DFT results

## Ca2TiSiO6 [I4/m]
DFT-HSE06 results
average volume per atom: 10.1 Å³/atom
experimental value: Ca2TiSiO6 (Fm-3m): volume = 10.17 Å³/atom (diffraction)

## ZrNi2Si2 (zirconium nickel silicide) [I4/mmm]
DFT-PBE results
average volume per atom: 13.8 Å³/atom
experimental value: volume = 13.61 Å³/atom (diffraction)

## CdGeO3 [I-42d]
DFT-r2SCAN results
average volume per atom: 15.9 Å³/atom
experimental value: CdGeO3 (C2/c): volume = 12.98 Å³/atom (diffraction)

## Cs4AuSb (cesium gold antimonide) [I41/amd]
DFT-PBE results
average volume per atom: 60.1 Å³/atom

## Rb2SrPtSe5 (rubidium strontium platinum selenide) [P21/m], spin polarization neglected
r²SCAN+rVV10 results
average volume per atom: 28.6 Å³/atom

## Ce4O4Br3 [I4/mmm]
r²SCAN+rVV10 results
average volume per atom: 20.8 Å³/atom

## Ni2NbGe (nickel niobium germanide) [Fm-3m]
DFT-r2SCAN results
average volume per atom: 13.1 Å³/atom

## MgZn3Se4 (magnesium zinc selenide) [I-42m]
DFT-r2SCAN results
average volume per atom: 23.6 Å³/atom

## Ca3Sn intermetallic [Pm-3m]
DFT-r2SCAN results
average volume per atom: 31.2 Å³/atom

## YFe2AsF4 [C2/m]
r²SCAN+U results
average volume per atom: 17.6 Å³/atom

## Ca3Fe2O5Cl2 [I4/mmm]
r²SCAN+U+rVV10 results
average volume per atom: 14.2 Å³/atom

## Li4GdAs2 [R-3m]
r²SCAN+rVV10 results
average volume per atom: 17.1 Å³/atom

## CsCu3O2 (cesium copper oxide) [P-3m1]
DFT-HSE06 results
average volume per atom: 22.5 Å³/atom
experimental value: volume = 21.65 Å³/atom (diffraction)

## Ba8Co6Nb2O23 (barium cobalt niobium oxide) [P1]
r²SCAN+U results
average volume per atom: 13.5 Å³/atom

## Ca2ThI6 (calcium thorium iodide) [P-3m1]
r²SCAN+rVV10 results
average volume per atom: 38.5 Å³/atom

## LiIrGa3 [R-3m]
DFT-PBE results
average volume per atom: 19.7 Å³/atom

## TiRhGe (titanium rhodium germanide) [F-43m]
DFT-r2SCAN results
average volume per atom: 17.0 Å³/atom

## ZrRu2B (zirconium ruthenium boride) [Fm-3m]
DFT-r2SCAN results
average volume per atom: 13.6 Å³/atom

## TaVC2 [R-3m]
DFT-r2SCAN results
average volume per atom: 10.1 Å³/atom

## LiRa2OsO6 (lithium radium osmium oxide) [Fm-3m]
DFT-r2SCAN results
average volume per atom: 14.1 Å³/atom

## Fr2TlScCl6 (francium thallium scandium chloride) [P21]
HSEsol results
average volume per atom: 34.7 Å³/atom

## RbOH·H2O [Cmc21]
r²SCAN+rVV10 results
average volume per atom: 11.5 Å³/atom

## olivine-type Mg2SiS4 [Pnma]
r²SCANh results
average volume per atom: 19.9 Å³/atom

## EuB4O7 [P1]
DFT-r2SCAN results
average volume per atom: 9.0 Å³/atom
experimental value: EuB4O7 (Pmn21): volume = 8.41 Å³/atom (diffraction)

## SrZnBi2 intermetallic [I4/mmm]
DFT-r2SCAN results
average volume per atom: 30.0 Å³/atom

## ErCl3 [P63/m]
DFT-r2SCAN results
average volume per atom: 25.4 Å³/atom

## TiSi5O12 [I-4]
DFT-r2SCAN results
average volume per atom: 19.8 Å³/atom

## CsRuSb (cesium ruthenium antimonide) [P4/nmm]
DFT-PBE results
average volume per atom: 41.5 Å³/atom

## YbGa4 intermetallic [C2/m]
DFT-r2SCAN results
average volume per atom: 19.3 Å³/atom
experimental value: volume = 19.96 Å³/atom (293 K, diffraction)

## LaNiO2 [P4/mmm]
DFT-r2SCAN results
average volume per atom: 13.1 Å³/atom

## Ta7Co4B7Te2 [Cm]
r²SCAN+rVV10 results
average volume per atom: 13.1 Å³/atom

## NaFeS2 [I-42d]
DFT-PBEsol results
average volume per atom: 21.8 Å³/atom
experimental value: NaFeS2 (I222): volume = 22.84 Å³/atom (diffraction)